Simulation summary

Within r2SCAN, In3Ir2Y3 (space group P-62m) is found to have a bulk modulus of 92 GPa.
Si3N4 (silicon nitride) (space group C2/m) was studied in r2SCAN, where its bulk modulus equals 183 GPa. Measurements on Si3N4 (P63/m) find a bulk modulus of 270 GPa (equation of state).
Mn6Ge (space group C2/m) was studied in r2SCAN, where its bulk modulus equals 67 GPa.
Within r2SCAN, WRbO3 (space group Pm-3m) is found to have a bulk modulus of 220 GPa.
Within r2SCAN, CaIrO3 (calcium iridate) (space group P2_1/c) is found to have a bulk modulus of 145 GPa. In experiments on CaIrO3 (Cmcm), the bulk modulus is 181 GPa (single crystal, single-crystal compression to 8 GPa).
NiSr2SbO6 (space group I4/m) was studied in r2SCAN, where its bulk modulus equals 151 GPa.
Within r2SCAN, Ta7Cs4Se14 (space group Pm) is found to have a bulk modulus of 47 GPa.
RhVO4 (space group Cmcm) was studied in r2SCAN, where its bulk modulus equals 107 GPa.
AlSrSiN3 (space group Cc) was studied in r2SCAN+rVV10, where its bulk modulus equals 174 GPa.
HfTeO5 (space group P-1) was studied in r2SCAN, where its bulk modulus equals 126 GPa.
Within r2SCAN, Lu2MgHfO6 (space group R-3) is found to have a bulk modulus of 168 GPa.
Within r2SCAN+rVV10, Sc3RbTe5 (space group C2/m) is found to have a bulk modulus of 32 GPa.
UCa2N3 (space group C2/m) was studied in r2SCAN, where its bulk modulus equals 132 GPa.
Sn4NiFe4 (space group C2/m) was studied in r2SCAN, where its bulk modulus equals 77 GPa.
AuTa3C2 (space group P-3m1) was studied in r2SCAN, where its bulk modulus equals 248 GPa.
Within r2SCAN, FeMn4RaGe2Sb (space group P4/mmm) is found to have a bulk modulus of 60 GPa.
Within r2SCAN+rVV10, In2GaAlP4 (space group Pc) is found to have a bulk modulus of 80 GPa.
BiPtMn (space group F-43m) was studied in r2SCAN+rVV10, where its bulk modulus equals 108 GPa.
V3Si (space group P42/n) was studied in r2SCAN, where its bulk modulus equals 194 GPa. In experiments on V3Si (Pm-3n), the bulk modulus is 171 GPa (300 K).
Within r2SCAN, TcSrBaO5 (space group Pnma) is found to have a bulk modulus of 95 GPa.
Within r2SCAN+rVV10, GaInS3 (space group Pnnm) is found to have a bulk modulus of 39 GPa.
WVNaRb4O4F8 (space group Pmm2) was studied in r2SCAN+rVV10, where its bulk modulus equals 35 GPa.
MgCrO4 (magnesium chromate) (space group Cmcm) was studied in r2SCAN+U, where its bulk modulus equals 72 GPa.
Within r2SCAN+rVV10, KLa2Te3 (space group Immm) is found to have a bulk modulus of 42 GPa.